B1 lead sulphide / DFT-HSE06 / volume per atom 26.5 Å3/atom [experiment: volume 25.98 Å³/atom (200 K, diffraction)]
hexagonal CrP (chromium(III) phosphide) (P6_3/mmc, hexagonal) / r2SCAN-L / volume per atom 12.3 Å3/atom [experiment: CrP (Pnma): volume 12.47 Å³/atom (diffraction)]
monoclinic Sr2Cu2AlGaN2 (P2_1/m, monoclinic), superlattice with a 2 + 2 repeat / DFT-HSE06 / volume per atom 17.4 Å3/atom
tetragonal CoNiGa2 (P4/mmm, tetragonal), superlattice with a 1 + 1 repeat / CHGNet 0.3.0 (machine-learned potential) / volume per atom 12.2 Å3/atom
TaVIr2 (P4/mmm), 3 + 3 superlattice / DFT-PBEsol / volume per atom 14.6 Å3/atom
tetragonal Hf3Ru2Ir (P4/mmm, tetragonal) / SevenNet-0 (machine-learned potential) / volume per atom 17.3 Å3/atom
tetragonal Y3PSbAs (P4/mmm, tetragonal), superlattice with a 1 + 1 repeat / DFT-HSE06 / volume per atom 25.7 Å3/atom
trigonal LaAgCdP2 (P3m1, trigonal) / DFT-r2SCAN / volume per atom 22.5 Å3/atom
tetragonal HfZrCu2SnSiP2 (P-4m2, tetragonal), superlattice with a 2 + 2 repeat / DFT-r2SCAN / volume per atom 16.2 Å3/atom
YScTi4Co2 (Pm), 1 + 1 superlattice / DFT-r2SCAN / volume per atom 17.8 Å3/atom
tetragonal TaP (tantalum monophosphide) (I4_1md, tetragonal) / DFT-PBEsol / volume per atom 15.5 Å3/atom
NiAs-type MgTe (P63/mmc) / MS2 / volume per atom 25.9 Å3/atom [experiment: MgTe (P63mc): volume 33.00 Å³/atom (diffraction)]
SrAuP (I-4m2) / SevenNet-l3i5 (machine-learned potential) / volume per atom 24.0 Å3/atom
monoclinic K2NbCl2Br4 (C2/m, monoclinic) / DFT-r2SCAN / volume per atom 30.3 Å3/atom
tetragonal CuHg2GaSe4 (I-42m, tetragonal) / DFT-r2SCAN / volume per atom 25.5 Å3/atom
tetragonal SiGeS4 (I-4, tetragonal), superlattice with a 1 + 1 repeat / rSCAN / volume per atom 23.1 Å3/atom
rhombohedral Ti3Ag3Pt2 (R-3m, rhombohedral), superlattice with a 1 + 1 repeat / EAM (force field) / volume per atom 16.5 Å3/atom
trigonal GeInBiSe (P3m1, trigonal) / HSE06+D3 / volume per atom 30.7 Å3/atom
rhombohedral V2SiGeO4 (R-3m, rhombohedral), superlattice with a 2 + 2 repeat / DFT-PBEsol (remark: doubtful: it relaxed to a cell whose proportions differ from the given one's by over 8%) / volume per atom 10.3 Å3/atom
ZrNb2Cd (P42/mmc) / DFT-HSE06 / volume per atom 19.4 Å3/atom
tetragonal Ba6SnGeO2 (P4/mmm, tetragonal), superlattice with a 1 + 1 repeat / DFT-PBEsol / volume per atom 30.6 Å3/atom
Hf6PtPd (Pm-3) / DFT-HSE06 / volume per atom 19.8 Å3/atom
cubic TaNbCo4 (F-43m, cubic), superlattice with a 1 + 1 repeat / TM / volume per atom 12.3 Å3/atom
tetragonal CuInSe2 (copper indium selenide) (P-4m2, tetragonal) / PBEsol+D3(BJ) / volume per atom 23.4 Å3/atom [experiment: CuInSe2 (I-42d): volume 24.24 Å³/atom (diffraction)]
monoclinic In2SeS (P2/m, monoclinic), superlattice with a 1 + 1 repeat / DFT-PBEsol (remark: doubtful: it relaxed to a cell whose proportions differ from the given one's by over 8%) / volume per atom 24.3 Å3/atom
monoclinic Ba3PtPd4Au4 (C2/m, monoclinic), superlattice with a 1 + 1 repeat / DFT-HSE06 / volume per atom 21.7 Å3/atom
NiPtGe4 (P2/m), 1 + 1 superlattice / DFT-HSE06 / volume per atom 16.3 Å3/atom
trigonal Au2In2Sn (P3m1, trigonal) / DFT-r2SCAN / volume per atom 24.4 Å3/atom
PtTe (P63/mmc) / DFT-r2SCAN / volume per atom 21.9 Å3/atom [experiment: volume 19.93 Å³/atom (diffraction)]
tetragonal SrCu2O2 (I4_1/amd, tetragonal) / MACE-MPA-0 (machine-learned potential) / volume per atom 15.1 Å3/atom
tetragonal TaNbAl6 (P4/mmm, tetragonal), superlattice with a 1 + 1 repeat / MS-PBEl / volume per atom 15.9 Å3/atom
hexagonal AlB2 (aluminium diboride) (P6/mmm, hexagonal) / CHGNet 0.3.0 (machine-learned potential) / volume per atom 8.5 Å3/atom